First-principles data

According to hybrid DFT (HSE06), BeBr2I4K2Sr (space group Cmc21, orthorhombic) has a theoretical minimum direct band gap of 4.79 eV and a theoretical band gap with SOC of 4.54 eV.

According to hybrid DFT (HSE06), AgIn5Te8 (space group P-42m, tetragonal) has a theoretical minimum direct band gap of 1.09 eV. In experiments on AgIn5Te8 (alloy, I-42m), the band gap is 0.99 eV (UV-vis absorption).

According to DFT (r2SCAN), BeRaS4Si (space group I-4, tetragonal) has a reflectivity at 58.4 nm (TDDFT) of 18.2 %, a reflectivity at 30.4 nm (TDDFT) of 0.28 %, a TDDFT absorption depth at 58.4 nm of 10.5 nm, a TDDFT absorption depth at 30.4 nm of 172.5 nm and a ratio of the absorption depth at 30.4 nm to that at 58.4 nm of 16.4.

At the phonons at Γ and the response to a field (r2SCAN+rVV10) level, Cd2GeTe4 (space group I-4, tetragonal) (temperature: 600, bands: hse06, carriers: electrons, doping: 19) shows a static relative permittivity supplied to AMSET of 12.6 and an effective polar phonon frequency in energy units of 18 meV.